Computed values

orthorhombic silica (Cmce) (+1.5% [010] uniaxial strain) was studied in BKS (force field), where its volume equals 17.5 Å³ per atom. In the lab, unstrained SiO2 (P3221) shows a volume of 12.56 Å³/atom (298 K, diffraction).
rhombohedral Co3F12Rb2Sn (R-3m) was studied in PBE+U, where its E_f equals -2.67 eV atom⁻¹.
Within r2SCAN, GaSc5N6 (P-6m2) is found to have an a-axis length of 3.681 angstrom, a lattice parameter c of 13.40 angstrom, a density of 3.997 g/cm3, a mean NN distance of 2.126 angstrom, a smallest first-neighbour distance of nitrogen of 2.125 angstrom and a distance from nitrogen to the furthest atom in its first coordination sphere of 2.278 angstrom.
Within LDA, trigonal Hf3O8Sn (P3m1) is found to have an a-axis length of 6.271 angstrom, a lattice parameter c of 10.23 angstrom, a density of 3.728 g/cm3, a mean NN distance of 1.917 angstrom, a smallest first-neighbour distance of tin of 1.919 angstrom and a distance from tin to the furthest atom in its first coordination sphere of 1.919 angstrom.
Within EAM (force field), tetragonal AgNi (P4/mmm) (remark: without LO-TO splitting) is found to have a highest optical phonon frequency at Γ of 223 cm⁻¹.
orthorhombic Ge3Si3Ta10 (Fmm2) (+1% [001] uniaxial strain) was studied in PET-OMat-S (machine-learned potential), where its strain energy equals 1.548 meV atom⁻¹ and its longitudinal stress in uniaxial tension (+) or compression (−) equals 3.056 GPa.
orthorhombic Ir2O8RuW (Cmmm) (+1% biaxial strain parallel to (010)) was studied in PET-OMat-S (machine-learned potential), where its volume equals 11.3 Å³ per atom.
cubic MoNb (Pm-3m) (at the lattice parameters of TaNb) was studied in PBE, where its computed bandgap equals 0.00 eV.
InCoF4 (P-43m) was studied in HSE06, where its maximum local spin moment equals 2.660 Bohr magnetons.
B1 magnesium telluride was studied in PET-OMat-S (machine-learned potential), where its bulk modulus equals 46 GPa.
Within r2SCAN, wurtzite indium antimonide (P63mc) is found to have a lowest optical-branch frequency at the BZ center (negative for an imaginary mode) of 30.43 cm⁻¹.
rhombohedral Al2SeTe (R3m) was studied in PET-OMAD-S+D3(BJ) (machine-learned potential), where its bulk modulus equals 34 GPa.
Within HSE06@PBE, defect chalcopyrite cadmium thiogallate is found to have a computed E_g^dir of 3.063 eV. In experiments on it, the smallest direct gap is 3.25 eV (thiogallate, 300 K, forbidden transition, optical).
nickel was studied in PBE, where its a-axis length equals 3.518 angstrom, its density equals 8.956 g/cm3 and its mean NN distance equals 2.487 angstrom. Experiment gives it a = 3.52 Å and a density of 8.908 g/cm³ (fcc).
monoclinic Al2Ga3InN6 (Cm) (-1% biaxial strain parallel to (001)) was studied in PBE, where its computed bandgap equals 1.69 eV.
cubic InMnNi2 (Fm-3m) ((001)-plane biaxial strain: -2.4%, cell clamped out of plane) was studied in PBE, where its electronic DOS in a window of about ±0.2 eV centered on the Fermi energy equals 0.669 states/eV per atom, its Fermi velocity averaged over the Fermi surface equals 4.557 10⁵ m/s, its spin polarisation near the Fermi level equals -33.89 %, its maximum local spin moment equals 3.382 Bohr magnetons, its strain energy equals 15.62 meV atom⁻¹ and its average in-plane normal stress (+ tensile, − compressive) equals -7.747 GPa. Experiment gives unstrained InMnNi2 (Fm-3m) an ordered moment of 3.7 μB (for Mn, 15 K, XMCD).